- monoclinic NbW2Mo (Pm), uniaxial [100] strain of +0.75%: PBE density of states within about 0.2 eV of the Fermi energy 0.425 states/eV per atom, mean magnitude of the group velocity on the Fermi surface 7.418 10⁵ m/s, E_strained − E_unstrained 0.658 meV per atom, axial stress under uniaxial loading (tensile positive) 1.796 GPa
- orthorhombic Zn3WN4 (Pmc2_1): HSE06@PBE calculated band-gap energy 1.9 eV [measured: Zn3WN4 (Pmn21): band gap 4.0 eV (powder, diffuse reflectance)]
- cubic CdAl (Fd-3m): LDA (remark: without LO-TO splitting) ω_max(Γ) 177 cm-1
- defect chalcopyrite mercury gallium selenide, uniaxial [001] strain of -1.5%: PBEsol frequency of the lowest Γ-point optical mode (negative values denote imaginary frequencies) 49.45 cm-1
- tetragonal Ca2TiTaO6 (P4/mmm), pressure: 12 GPa: PBEsol lattice parameter a 3.854 Å, unit cell dimension c 7.709 Å, mass density 5.872 g/cm^3, ⟨d_NN⟩ 2.050 Å
- rhombohedral Pt4Au3 (R3m), +3% strain along [0001], no Poisson relaxation: PBE density of states within about 0.2 eV of the Fermi energy 0.913 states/eV per atom
- trigonal La2YLuO6 (P3m1), biaxially strained by -2.25% in the (0001) plane: PBE E_strained − E_unstrained 12.99 meV per atom, mean in-plane stress (negative in compression) -6.230 GPa
- perovskite cadmium metastannate: PBE0@PBE calculated direct band gap 3.196 eV [measured: band gap 3.0 eV (powder)]
- tetragonal Li2MnFeO4 (I-4m2), uniaxial [110] strain of -2%: PET-OMat-S (machine-learned potential) E_strained − E_unstrained 2.781 meV per atom, axial stress under uniaxial loading (tensile positive) -4.683 GPa
- tetragonal BaPbTiSnO6 (P4_2/mmc), uniaxial [001] strain of -2.4%: HSE06 calculated band-gap energy 4.1 eV
- tetragonal silver (I4/mmm): vdW-DF2 calculated band-gap energy 0.0 eV [measured: Ag (phase not stated): band gap 0 eV (a metal, no gap)]
- ZrTi2N3 (C2/m), Immm order: LDA density of states within about 0.4 eV of the Fermi energy 0.428 states/eV per atom
- GaAlAsSb (P3m1): MACE-MPA-0 (machine-learned potential) average volume per atom 26 Å³/atom
- NbMo3S3Se2Te3 (Pm), +2.25% uniaxial strain along [100]: rSCAN (remark: doubtful) density of states within about 0.4 eV of the Fermi energy 0.265 states/eV per atom
- Co2Pd (P-3m1), -2% biaxial strain in the (0001) plane: LDA (VWN) net spin moment 1.2 μB/atom
- rhombohedral FeNiTi2O6 (R3): PET-OMat-S (machine-learned potential) elastic stiffness coefficient c44 51.28 GPa, Hill-averaged Poisson ratio 0.332, isotropic aggregate V_P 7.206 km/s, shear sound speed (polycrystalline) 3.615 km/s, Debye temperature from elastic constants 548.9 K